Simulation summary

## CaFeN2 (P-1)
DFT (r2SCAN) results
mean atomic volume: 13.2 A^3/atom

## LiSnBr3 (R3c)
r2SCAN+rVV10 results
crystal density: 4.22 g/cc
decomposition energy ΔE_d (compound minus competing phases): 25 meV atom⁻¹
energy of cohesion: 3.08 eV atom⁻¹

## CdTa2O6 (Cmc21)
DFT (r2SCAN) results
magnetic moment per atom: 0.00 μB/atom

## CsPrTe2 (P63/mmc)
DFT (PBE) results
remark: 4f levels left out
calculated direct band gap: 1.91 eV

## Pt2Te3 (R-3c), no spin
optB86b-vdW results
formation energy per atom: -0.25 eV atom⁻¹

## LiLuCl2 (P63/mmc), without spin polarization
DFT (r2SCAN) results
formation energy per atom: -1.66 eV atom⁻¹

## MnFe2NbO6 (P1)
DFT (r2SCAN) results
formation energy per atom: -2.11 eV atom⁻¹

## Rh2ZrAl (Fm-3m)
DFT (r2SCAN) results
remark: the magnetic order is undecided
maximum local magnetic moment: 0.11 μ_B
magnetisation μ_0M: 0.05 T
absolute DOS spin polarization at E_F: 16 %
energy advantage of parallel spin alignment over the best alternative arrangement: 1 meV per magnetic atom

## β-brass (CuZn)
DFT (r2SCAN) results
mean atomic volume: 12.4 A^3/atom
experiment: volume 12.77 Å³/atom (diffraction)

## CsAlO2 (P2/m)
DFT (r2SCAN) results
magnetic moment per atom: 0.00 μB/atom

## Be2PO2F5 (Cm)
DFT (PBE) results
crystal density: 1.16 g/cc
decomposition energy ΔE_d (compound minus competing phases): 41 meV atom⁻¹
energy of cohesion: 5.12 eV atom⁻¹

## Cu2BeO3 (I-4m2)
DFT (r2SCAN) results
decomposition energy ΔE_d (compound minus competing phases): 35 meV atom⁻¹

## TiMoBe4C4 (P63/mmc)
DFT (r2SCAN) results
magnetic moment per atom: 0.00 μB/atom

## CsScMo2O8 (P-3m1)
DFT (r2SCAN) results
formation energy per atom: -2.59 eV atom⁻¹

## Nb3Sb2Te5 (I-43m)
DFT (PBE) results
formation energy per atom: -0.40 eV atom⁻¹

## BaLa2ZnO5 (I4/mcm)
DFT (r2SCAN) results
crystal density: 6.74 g/cc
decomposition energy ΔE_d (compound minus competing phases): -18 meV atom⁻¹
energy of cohesion: 5.91 eV atom⁻¹

## Rb(ClO4)Ne (Cmcm)
DFT (r2SCAN) results
formation energy per atom: -0.60 eV atom⁻¹

## schafarzikite-type CoSb2O4
r2SCAN+U results
mean atomic volume: 15.5 A^3/atom

## Zn7Mn2O9 (P31m)
r2SCAN+U results
mean atomic volume: 12.1 A^3/atom

## CsCl-type SrS
DFT (r2SCAN) results
crystal density: 4.08 g/cc
energy of cohesion: 4.54 eV atom⁻¹
experiment: SrS (Fm-3m): density 3.64 g/cm³ (pycnometry), cohesive energy 910 kJ/mol (heats of formation)

## NaAgCO3 (C2/m)
DFT (r2SCAN) results
mean atomic volume: 12.3 A^3/atom

## C7H8S2 (P1)
r2SCAN+D4 results
mean atomic volume: 11.2 A^3/atom

## CuMnP2S6 (C2)
r2SCAN+rVV10 results
magnetic moment per atom: 0.00 μB/atom

## K4HgO3 (C2/m)
DFT (r2SCAN) results
ε_∞ (r2SCAN): 3.12